With DFT-HSE06, we obtain for Ca8In2O11 in Cmcm a computed minimum direct band gap of 4.20 eV. Calculations on TlLaGe2O6 in #15 with DFT-HSE06 yield a computed minimum direct band gap of 4.98 eV. With DFT-HSE06, we obtain for Ga3SbCl6 in #4 a computed minimum direct band gap of 3.99 eV. With r2SCANh, we obtain for Ca7CuZn8O16 in #31 a computed minimum direct band gap of 2.19 eV, a density ρ of 5.03 g/cm3 and an E_compound − E_competing phases of 70 meV atom⁻¹. With DFT-HSE06, we obtain for Bi2Mg15Te12 in R-3 a computed minimum direct band gap of 2.42 eV and a computed band gap with SOC of 2.07 eV. With DFT-r2SCAN, we obtain for RbF·H2O in Pmma a computed minimum direct band gap of 5.92 eV. With DFT-HSE06, we obtain for CaCdBe2F8 in #119 a computed minimum direct band gap of 8.42 eV. Calculations on Ge2ClF3 in #19 with DFT-HSE06 yield a computed minimum direct band gap of 5.04 eV and a computed band gap with SOC of 5.04 eV. With DFT-HSE06, we obtain for KBa3ZnTa3N8 in #14 a computed minimum direct band gap of 3.36 eV and a computed band gap with SOC of 3.24 eV. With r2SCAN+rVV10, we obtain for Tl2ZnTe2 in #72 a computed minimum direct band gap of 1.02 eV. Calculations on CuAlTe2 in #26 with DFT-HSE06 yield a computed minimum direct band gap of 1.72 eV, a density ρ of 5.19 g/cm3 and an E_compound − E_competing phases of 11 meV atom⁻¹. Experiment gives CuAlTe2 (I-42d) a band gap of 2.06 eV. Experiment gives CuAlTe2 (chalcopyrite, I-42d) a density of 5.47 g/cm³ (298 K). With HSE06+D3, we obtain for Cs3Al2SbTe3 in #5 a computed minimum direct band gap of 2.14 eV, a computed band gap with SOC of 2.09 eV, a density ρ of 4.52 g/cm3 and an E_compound − E_competing phases of 79 meV atom⁻¹. Calculations on K2Ba3Hf2O5ClF5 in #129 with DFT-HSE06 yield a computed minimum direct band gap of 5.17 eV. With DFT-HSE06, we obtain for CaBePH in #129 a computed minimum direct band gap of 1.83 eV, a density ρ of 2.40 g/cm3 and an E_compound − E_competing phases of 66 meV atom⁻¹. With DFT-HSE06, we obtain for ordered GeSe0.5S0.5 in #26 a computed minimum direct band gap of 1.63 eV, a computed band gap with SOC of 1.58 eV, a density ρ of 4.63 g/cm3 and an E_compound − E_competing phases of 63 meV atom⁻¹. Measurements on GeSe0.5S0.5 (alloy, Pnma) find a smallest direct gap of 1.38 eV (polarised absorption and photoreflectance) and a band gap of 1.28 eV (optical absorption). With r2SCAN+U, we obtain for LaCuO3 in R-3c a computed minimum direct band gap of 1.14 eV. With DFT-HSE06, we obtain for MgSe in P63/mmc a computed minimum direct band gap of 2.93 eV. In experiments on MgSe (zincblende, F-43m), the band gap is 4.0 eV. With DFT-HSE06, we obtain for LiTcO2F4 in #113 a computed minimum direct band gap of 4.23 eV. With DFT-r2SCAN, we obtain for BaPbAlSbO6 in F-43m a computed minimum direct band gap of 2.56 eV. Calculations on ordered W0.5Mo0.5Te2 in #8 with DFT-HSE06 yield a computed minimum direct band gap of 1.37 eV and a computed band gap with SOC of 1.00 eV. Calculations on ordered CdTe0.8S0.2 in #160 with r2SCAN+rVV10 yield a computed minimum direct band gap of 0.69 eV. With DFT-HSE06, we obtain for Na2MgSiS4 in I-42m a computed minimum direct band gap of 4.54 eV. Calculations on Cs12As4Se11 in #1 with HSE06+D3 yield a computed minimum direct band gap of 1.69 eV, a computed band gap with SOC of 1.64 eV, a density ρ of 4.34 g/cm3 and an E_compound − E_competing phases of 42 meV atom⁻¹. With DFT-HSE06, we obtain for Mg4Ni3O8 in #65 a computed minimum direct band gap of 2.45 eV, a density ρ of 4.66 g/cm3 and an E_compound − E_competing phases of 25 meV atom⁻¹. Calculations on BaCaSi in #62 with DFT-HSE06 yield a computed minimum direct band gap of 0.67 eV. Calculations on CaSn2Ge(SO4)6 in #146 with r2SCANh yield a computed minimum direct band gap of 4.25 eV, a computed band gap with SOC of 4.20 eV, a density ρ of 3.00 g/cm3 and an E_compound − E_competing phases of 23 meV atom⁻¹. Calculations on Zn2Mn3O8 in #166 with r2SCAN+U yield a computed minimum direct band gap of 1.51 eV. With DFT-HSE06, we obtain for BaO in #187 a computed minimum direct band gap of 3.55 eV and a computed band gap with SOC of 3.47 eV. Experiment gives BaO (NaCl type, Fm-3m) a smallest direct gap of 3.98 eV (single crystal, 2 K, direct gap at X point). Experiment gives BaO (rocksalt, Fm-3m) a band gap of 4.0 eV. With DFT-HSE06, we obtain for Sr3CoN3 in #176 a computed minimum direct band gap of 1.14 eV. With DFT-HSE06, we obtain for Ba2CuHfPO3 in #129 a computed minimum direct band gap of 0.37 eV and a computed band gap with SOC of 0.33 eV. Calculations on SiB5CP5 in P3m1 with r2SCAN+rVV10 yield a computed minimum direct band gap of 2.76 eV. Calculations on Cs2Rb6K6Si4Te3F24 in #166 with DFT-HSE06 yield a computed minimum direct band gap of 3.12 eV and a computed band gap with SOC of 2.86 eV.